First-principles data

Cs5AuO2Te in P4/mmm, +0.75% strain applied along the [001] axis / DFT (LDA) / theoretical band-gap energy 0.99 eV
Ti5CrN6 in C2/m / SevenNet-0 (machine-learned potential) (remark: not the ground state; without LO-TO splitting) / highest optical phonon frequency at Γ 555 cm^-1
Al4BAs5 in I-4m2, same cell size and shape as Al4BP5 / r2SCANh / theoretical band-gap energy 1.49 eV
O in I4/mmm / vdW-DF2 / theoretical band-gap energy 0.00 eV
barium metaniobate (BaNb2O6) in Pmma / DFT-r2SCAN (remark: doubtful) / hole effective mass (harmonic mean over directions) 2.113 m_0
Sc3FeO6 in R-3 / DFT (LDA) (remark: not the ground state) / magnetic moment per atom 0.50 μB/atom
Na2BaBe2F8 in R-3m / PET-MAD-S 1.6 (machine-learned potential) / compression modulus 51 GPa
wurtzite AlP in P63mc, -2.25% biaxial strain in the (0001) plane, other dimensions held / DFT-PBEsol (remark: doubtful) / average electron effective mass 0.31 m_0
ZrAuSn in Pnma / SCAN+rVV10 / density of states N(E) averaged over approximately E_F ± 0.4 eV 0.415 states/eV per atom
Ni2GeO4 in Fd-3m / TASK / maximum site-projected spin moment 1.675 μ_B [expt.: ordered moment 2.2 μB (cubic, for Ni, 4.2 K)]
CCl3F3Ge in C2/m / DFT (LDA) (remark: doubtful) / average electron effective mass 3.07 m_0
HfFe2Sn3 in Cmmm / DFT-PBEsol / volume per atom 19.1 Å³/atom
BaPtTeS6 in P312 / DFT-r2SCAN / compression modulus 49 GPa
Cu3AgGa2Al2Te8 in C2 / DFT-HSE06 / theoretical E_g^dir 1.022 eV
Sn2MgO3 in Pmn2_1 / SCAN (remark: doubtful: it includes the strain energy of another functional's geometry) / formation energy per atom -1.72 eV/atom
ZrSb2O6F2 in P-3m1 / DFT (LDA) / theoretical band-gap energy 2.10 eV
Ti4PtGa in I422, +0.8% biaxial strain in the (110) plane / MGGAC / density of states N(E) averaged over approximately E_F ± 0.2 eV 1.200 states/eV per atom
potassium hexafluoroiridate(V) (KIrF6) in R-3m / DFT-PBEsol / magnetic moment per atom 0.25 μB/atom
ordered Cs0.5Rb0.5O in C2/c / SevenNet-l3i5 (machine-learned potential) / compression modulus 25 GPa
MnFe2Ge3 in Cmmm / PBEsol+SOC / magnetic moment per atom 0.81 μB/atom
IrCo2NiSi4 in Pmmm / DFT-r2SCAN / density of states N(E) averaged over approximately E_F ± 0.2 eV 0.452 states/eV per atom
HgBrI in Cmc2_1, at 2 GPa / r2SCAN+D3(BJ) / theoretical band-gap energy 2.02 eV [expt.: HgBrI (alloy, Cmc21) at ambient pressure: band gap 2.7 eV (approximate absorption edge from UV-vis diffuse reflectance)]
La2NiZnO6 in R-3 / DFT-HSE06 / theoretical band-gap energy 2.04 eV
YBiO4 in I4_1/amd, (001) plane strained biaxially by -1.6% / DFT-PBEsol (remark: doubtful) / hole effective mass (harmonic mean over directions) 0.665 m_0
CrV2CN2 in I4/mmm / DFT-r2SCAN (remark: not the ground state; doubtful) / density of states N(E) averaged over approximately E_F ± 0.2 eV 0.548 states/eV per atom / spin polarisation near the Fermi level -57.32 % / maximum site-projected spin moment 2.386 μ_B
ordered TiMo0.5W0.5Ag3Al3 in Fmmm, under uniaxial strain of +2.4% in the [010] direction, other dimensions fixed / DFT-r2SCAN / density of states N(E) averaged over approximately E_F ± 0.4 eV 0.650 states/eV per atom / strain energy per atom 5.532 meV per atom / uniaxial stress (tension positive) 4.442 GPa
Ca2ScAgS4 in P2/m, under uniaxial strain of +2.4% in the [100] direction, other dimensions fixed / DFT-HSE06 / theoretical band-gap energy 1.59 eV
Mo2Si in P-31m, (0001) plane strained biaxially by -0.75% / DFT-r2SCAN / lattice strain Δd/d_0 of the (0001) planes 0.973 %
gamma''-NbNi3 in I4/mmm, +2% uniaxial strain along [001] / mTASK / density of states N(E) averaged over approximately E_F ± 0.2 eV 0.376 states/eV per atom / mean Fermi velocity ⟨v_F⟩ 4.438 10⁵ m/s
SrNiSO6 in P312 / DFT-HSE06 / theoretical band-gap energy 3.08 eV
trilithium vanadate (Li3VO4) in I4/mmm / M11 / theoretical band-gap energy 6.70 eV [expt.: Li3VO4 (Pmn21): optical gap 3.87 eV (single crystal, UV-visible transmission edge)]
Sc5RhNi4 in P4/mmm / SevenNet-l3i5 (machine-learned potential) / min. optical phonon freq. at Γ (imag. as negative) 44.19 cm^-1